DFT results

According to DFT-HSE06, NaSr4B3N6 in Im-3m has a calculated lowest direct bandgap of 4.00 eV. At the DFT-r2SCAN level, hafnium aluminum carbide (Hf5Al3C) in P63/mcm shows a K_0 of 124 GPa. According to r2SCAN+rVV10, lithium zinc tungsten oxide (Li2Zn2W2O9) in P-3c1 has a D_calc of 6.85 g/cc, a decomposition energy (negative if stable) of 31 meV atom⁻¹ and an atomisation energy per atom of 5.48 eV/atom. At the a photodiode's simulation (drift-diffusion, with HSE06's gap and carriers and r2SCAN+rVV10's spectrum) level, boron subarsenide (B6As) shows a bandwidth-efficiency product (BEP) of 0.00 GHz. According to Boltzmann equation in the hybrid HSE06, inverse spinel NiFe2O4 in Imma (remark: without scattering by spins) has a lattice thermal conductivity anisotropy ratio κ_max/κ_min at 300 K (BTE, HSE06) of 1.07, a HSE06-BTE phonon thermal conductivity at 300 K, minimised over all directions of 26.58 W m⁻¹ K⁻¹ and a κ_l,avg (HSE06, T = 300 K) of 27.5 W m⁻¹ K⁻¹. Experiment gives NiFe2O4 (Fd-3m) a thermal conductivity of 12.3 W/(m K) (polycrystal, 93.3% dense, 300 K, laser flash diffusivity). At the DFT-r2SCAN level, the Tc-Pd-Pt compound Tc2PdPt8 in C2/m shows a total magnetic moment per atom of 0.00 μ_B/atom. At the r2SCAN0 level, scheelite-type BaWO4 in I41/a shows a static relative permittivity of 8.3. Experiment gives BaWO4 (I41/a) a static permittivity of 8 (ceramic, microwave frequency). At the DFT-r2SCAN level, YCu3Ru4O12 in Im-3 shows a ΔE_f of -1.35 eV/atom.